Q: What does SevenNet-l3i5 (machine-learned potential) give for Fe2YLaO6 (P-3m1, #164) (remark: not the ground state)?
A: The atomic volume is 13.8 A^3/atom.

Q: What does PBE give for RhV2B2 (Pnnm, #58)?
A: The largest local magnetic moment (spin contribution) is 0.000 μ_B.

Task: estimate the LDA result for NiPdPt2Si4 (Pm, #6) (remark: doubtful: it includes the strain energy of another functional's geometry).
Answer: enthalpy of formation -0.65 eV atom⁻¹

Q: What does PBE+U give for Pt3EuAs (P4/nmm, #129)?
A: The a-axis lattice constant is 5.880 angstrom and the c-axis lattice parameter is 5.674 angstrom.

Task: estimate the PET-OMat-S (machine-learned potential) result for Ga4NiPdLa2 (Amm2, #38).
Answer: lowest zone-center optical phonon frequency (negative if imaginary) 52.86 cm⁻¹

Q: What does PET-OMat-S+D3(BJ) (machine-learned potential) give for CdZnO2 (P3m1) (at 20 GPa) (remark: without LO-TO splitting)?
A: The highest-frequency Γ mode without LO–TO splitting is 658 cm⁻¹.

Task: estimate the PBEsol result for Co2SeS (P-6m2, #187).
Answer: atomic volume 12.9 A^3/atom

Q: What does PET-OMat-S+D3(BJ) (machine-learned potential) give for ZrSi5N8 (I-4, #82)?
A: The enthalpy of formation is -1.14 eV atom⁻¹.

Q: What does PBE0 give for HfO2 (Pbcn, #60)?
A: The computed band gap is 7.20 eV.
Experiment gives HfO2 (phase not stated) a band gap of 5.6 eV.

Q: What does r2SCAN+rVV10 give for NbZrPb2O6 (P4mm, #99)?
A: The DOS within ~0.2 eV of EF is 0.257 states/eV per atom.

Task: estimate the SevenNet-0 (machine-learned potential) result for Y2La2N3F3 (Pm, #6) (+1.6% uniaxial strain along [001]).
Answer: atomic volume 17.4 A^3/atom

Task: estimate the PBE result for FeNaF3 (Cmcm, #63) (+1.5% biaxial strain in the (010) plane).
Answer: atomic volume 12.5 A^3/atom
Measurements on unstrained FeNaF3 (Cmcm) find a volume of 11.95 Å³/atom (300 K, diffraction).

Task: estimate the PBEsol result for In8Sb5As3 (Pm, #6).
Answer: computed band gap 0.00 eV

Q: What does optB88-vdW give for AgNb (Cmmm, #65)?
A: The DOS within ~0.2 eV of EF is 0.806 states/eV per atom, the ⟨vF⟩ is 5.277 10⁵ m/s, the GH is 39.13 GPa, the Young's modulus E in the Hill approximation is 107.1 GPa, the Poisson's ratio (Voigt–Reuss–Hill average) is 0.369 and the longitudinal sound speed in the polycrystalline material is 4.509 km s⁻¹.

Q: What does LDA give for a 2D slab of NiSe?
A: The E_vac − EF is 5.20 eV.

Task: estimate the PBEsol result for Sn2YKO6 (Amm2, #38) (at 7.5 GPa).
Answer: CBM effective mass 0.25 m_0

Task: estimate the PBEsol result for Zn3CdS3Se (P3m1, #156).
Answer: Debye temperature (elastic) 283.7 K

Q: What does PBEsol give for MAX-phase Cr2CGe (remark: doubtful: it includes the strain energy of another functional's geometry)?
A: The enthalpy of formation is -0.13 eV atom⁻¹.

Task: estimate the PBE result for TiScLu2O6 (I4/m, #87).
Answer: density of states at the Fermi energy 0.463 states/eV per atom, near-EF spin polarization 81.91 % and largest local magnetic moment (spin contribution) 0.427 μ_B

Task: estimate the LDA result for VHfO4 (P-4m2, #115).
Answer: density 8.372 g/cm³, avg. NN distance rNN 1.965 angstrom, a-axis lattice constant 3.416 angstrom, c-axis lattice parameter 4.988 angstrom and average distance from the V site to its 4 nearest neighbors 1.931 angstrom

Task: estimate the PET-OMat-S (machine-learned potential) result for MgCd7Se8 (P3m1, #156).
Answer: C44 14.09 GPa, Poisson's ratio (Voigt–Reuss–Hill average) 0.344, longitudinal sound speed in the polycrystalline material 3.617 km s⁻¹, isotropic aggregate VS 1.765 km s⁻¹ and Debye temperature (elastic) 191.0 K

Task: estimate the PBE result for Ta3VO10 (Pm) (-2% uniaxial strain along [010]).
Answer: strain energy per atom 4.006 meV/atom and uniaxial stress (+ tensile, − compressive) -4.467 GPa

Task: estimate the PBEsol result for KTlAl2H8 (Cmmm).
Answer: CBM effective mass 0.32 m_0

Task: estimate the PBEsol+D3 result for SnO2 (P6_222, #180) (remark: doubtful: it includes the strain energy of another functional's geometry).
Answer: ΔE (vs. Fddd phase) 4.96 meV/atom